| compound | space group | case | experiment | method | remark | result |
|---|---|---|---|---|---|---|
| (101)-oriented YB₂C₂ surface | I4/mcm | 12.7 Å thick | bulk YB2C2 (P4/mbm): band gap = 0 eV (a metal, no gap) | HSE06 | - | theoretical band gap 0.00 eV |
| (010)-oriented NbZr₃HfN₅ surface | Imm2 | 6.8 Å thick | - | LDA | - | density of states within about 0.2 eV of the Fermi level 0.386 states/eV per atom |
| cadmium gallate | P4̄2m | neutral Cd-site vacancy (V_Cd), 28 atoms per supercell, pure elements as reference | - | WC | doubtful: it includes the strain energy of another functional's geometry | defect formation energy 5.17 eV |
| (112̄0)-oriented Cd₂MgSe₂Te surface | P3m1 | 6.6 Å thick | - | PBEsol | - | electron affinity 3.83 eV |
| tantalum triselenide | P2₁/m | - | - | r²SCAN+D3(BJ) | - | energy of formation -0.76 eV/atom |
| (110)-oriented RbPS₃ surface | Immm | 21.4 Å thick | - | r2SCAN | - | electron affinity 3.20 eV |
| (112̄0)-oriented FeOsBaO₆ surface | P312 | 10.2 Å thick | - | vdW-DF-C09 | doubtful | net moment 0.33 μB/atom |
| Co₃RuSr₂Ge₄ | C222 | Fe-on-Co substitution (Fe_Co) (site 2 of 3), 1 of 9 replaced | - | r²SCAN+rVV10 | - | density of states within about 0.4 eV of the Fermi level 0.542 states/eV per atom |
| Cd₂Mg₂S₃Se | Cmmm | neutral S-site vacancy (V_S) (next to 2 Cd and 4 Mg), 32-site supercell | - | PBEsol | - | density of states within about 0.4 eV of the Fermi level 0.052 states/eV per atom |
| Ti₅As₃ | P6₃/mcm | neutral As-site vacancy (V_As), Ti-rich environment, 32 atoms per supercell | - | LDA | doubtful: it includes the strain energy of another functional's geometry | defect formation energy 1.64 eV |
| La2Au6Al | P-3m1 | - | - | r²SCAN+SOC | - | density of states within about 0.2 eV of the Fermi level 0.417 states/eV per atom |
| AgCuF3 | Pnma | (100) surface, 8.3 Å film | - | PBEsol+DMFT | - | largest lasting moment of a d shell in the paramagnet 0.964 μB; largest instantaneous moment of a d shell 0.984 μB |
| Zn₃HgS₂Se₂ | P3m1 | neutral Hg-site vacancy (V_Hg) (next to 4 Se), 48 atoms per supercell, pure elements as reference | - | PET-OMat-S (machine-learned potential) | - | defect formation energy 0.91 eV |
| (100)-oriented ordered In₀.₅Ga₀.₅S surface | P2₁/m | 12.7 Å thick | - | PET-OMat-S (machine-learned potential) | - | surface energy 0.08 J/m2 |
| Pt₂TiHfSe₈ | C2 | - | - | rVV10 | - | lattice constant a 12.21 Å; lattice constant b 7.202 Å; lattice constant c 6.470 Å; density 7.291 g/cm³; mean distance to the nearest neighbour 2.559 Å; β of the conventional cell 92.24 ° |
| Y2Sc2O | P4/mmm | neutral Sc vacancy (14-fold site), 30-atom cell, from the pure elements | - | r²SCAN+rVV10 | - | defect formation energy 2.94 eV |
| Pb₇SnRu | P6̄ | - | - | r2SCAN | - | energy of formation 0.09 eV/atom |
| MoNbS₃Se | Cm | Bi-on-Se substitution (Bi_Se) (next to 3 Mo), 1 of 6 replaced | - | r²SCAN+D3(BJ) | - | density of states within about 0.4 eV of the Fermi level 0.369 states/eV per atom; spin polarisation near the Fermi level -1.41 %; largest spin moment on one atom 0.268 μB |
| laitakarite (Bi₄Se₃) | R3̄m | Fe-on-Bi substitution (Fe_Bi) (3-fold site), doped with 25% iron | - | PBEsol+SOC | doubtful: the moment doesn't fit the electron count, so bands are partly filled on this k-mesh | net spin moment of the cell 2.624 μB; largest spin moment on one atom 2.689 μB; largest orbital moment on one atom, in size 0.189 μB |
| ordered BaSe₀.₅Te₀.₅ | P4/mmm | neutral Te-site vacancy (V_Te), 32-site supercell | - | r2SCAN | - | mean outward shift of the defect site's first shell of neighbours -0.048 Å; largest shift of a host atom 0.050 Å |
| Pd4Pt2AlIn | I4/mmm | - | - | r2SCAN | - | energy of formation -0.54 eV/atom |
| (110)-oriented Ni₂Co₃Si₅ surface | P4/mmm | 5.9 Å thick | - | HSE06 | - | work function 5.02 eV |
| Ag₅Y | F4̄3m | - | - | r2SCAN | - | lattice constant a 7.757 Å |
| CuIn | I4/m | (100) surface, 9.4 Å film | - | PBEsol | - | work function 4.15 eV |